Calculated properties

crystal; space group; system; functional; remark; result; experiment
ZrHS; P4/nmm; -; DFT-r2SCAN; -; volume 14.4 Å³/atom; -
Sr7Cd4As4Te5; No. 166; -; r²SCAN+rVV10; -; volume 31.0 Å³/atom; -
TaVNiPt5 intermetallic; No. 123; -; DFT-r2SCAN; -; "largest atomic moment 1.99 μB; magnetisation 0.21 T; size of the spin polarisation at Fermi level 76 %; lead of parallel spins over the best other order 10.5 meV per magnetic atom"; -
YGe; I41/amd; -; DFT-r2SCAN; -; bulk modulus 83 GPa; -
BeSiP2; No. 122; -; DD-RSH-CAM; -; calculated band gap 1.93 eV; -
CoGe2O6; No. 136; -; r²SCAN+U; -; volume 9.1 Å³/atom; -
magnesium rhodium arsenide Mg5Rh6As6; No. 229; -; DFT-PBEsol; -; net moment 0.00 μB/atom; -
MgZnO2; Pmc21; (010) surface; DFT-r2SCAN; -; surface energy 1.16 J/m2; -
barium molybdenum oxide Ba5Mo4O15; No. 164; -; DFT-r2SCAN; without spin-orbit coupling; calculated band gap 0.00 eV; -
Cu5Mg9BeAl5Te20; I-4; -; r²SCAN+rVV10; -; "density 4.55 g/cm³; energy above competing phases 24 meV/atom; cohesive energy 3.40 eV/atom"; -
CsTiO(OH)3; No. 166; -; DFT-HSE06; -; volume 15.6 Å³/atom; -
mercury titanium oxide HgTiO3; No. 148; -; DFT-HSE06; -; net moment 0.00 μB/atom; -
lanthanum palladium telluride LaPd5Te2; No. 139; -; DFT-r2SCAN; -; net moment 0.00 μB/atom; -
aluminum niobium oxide AlNbO3; No. 187; (10-13) face; DFT-r2SCAN; may be polar; surface energy 1.91 J/m2; -
K8Tl3Ta2O6F9; No. 107; -; DFT-r2SCAN; -; energy of formation -2.68 eV/atom; -
Hg2Cd3SeS4; No. 119; -; r²SCAN+rVV10; -; net moment 0.00 μB/atom; -
Na2MgSn intermetallic; No. 194; -; DFT-r2SCAN; -; calculated band gap 0.16 eV; -
CsSrMnCrN4; Pbcm; -; DFT-PBEsol; -; volume 16.2 Å³/atom; -
BaAgCuSe2; Pnma; -; DFT-HSE06; -; calculated band gap 1.14 eV; -
Zr2O2SeS; No. 129; -; DFT-HSE06; -; calculated band gap 1.35 eV; -
iron manganese germanide Fe2MnGe; No. 11; -; DFT-r2SCAN; -; "largest atomic moment 3.31 μB; magnetisation 1.95 T; size of the spin polarisation at Fermi level 24 %; lead of parallel spins over the best other order 42.1 meV per magnetic atom"; Fe2MnGe (hexagonal DO19, P63/mmc): saturation moment per atom 1.255 μB (5 K, vibrating sample magnetometry)
magnesium carbide Mg2C3; No. 12; (20-1) face; the study of adsorption in HSE06+D4 (starting from r²SCAN's structures); -; "adsorption energy of O by HSE06+D4 0.17 eV; adsorption energy of S by HSE06+D4 -0.90 eV; adsorption energy of O less that of S by HSE06+D4 1.07 eV"; -
Cs2LuYSi2S8; P1; -; DFT-r2SCAN; -; volume 26.9 Å³/atom; -
Cu(HSO4)2(011); No. 14; -; r²SCAN+U; -; surface energy 0.10 J/m2; -
wurtzite AlAs; P63mc; -; r²SCAN+rVV10; -; volume 22.7 Å³/atom; AlAs (F-43m): volume 22.67 Å³/atom (diffraction)
LaY5NiCuGe4; No. 13; -; DFT-r2SCAN; -; "shear modulus 36 GPa; Young's modulus 93 GPa"; -
MgCdSn2As4; I-4; -; r²SCAN+rVV10; -; "elongation of the equilibrium shape 1.03; flatness of the equilibrium shape 1; share of the equilibrium shape on its main form of face 34 %; mean surface energy of the equilibrium shape 0.76 J/m²; formation energy of a 5 nm particle -0.127 eV per atom; sphericity of the equilibrium shape 0.96"; -
BaLaHOF2; No. 129; -; r²SCAN+rVV10; -; energy above competing phases 37 meV/atom; -
Cs2ZnSnSe4; C2/c; -; r²SCAN+rVV10; -; "density 4.76 g/cm³; energy above competing phases -12 meV/atom; cohesive energy 3.24 eV/atom"; -
rubidium rhodium iodide Rb3Rh2I9; No. 176; -; vdW-DF-cx; -; energy of formation -0.79 eV/atom; -
Na8SrZnW2N8; C2; (010) surface; DFT-r2SCAN; may be polar; surface energy 0.80 J/m2; -
NiAl intermetallic; No. 62; -; DFT-r2SCAN; -; volume 11.9 Å³/atom; NiAl (Pm-3m): volume 11.96 Å³/atom (diffraction)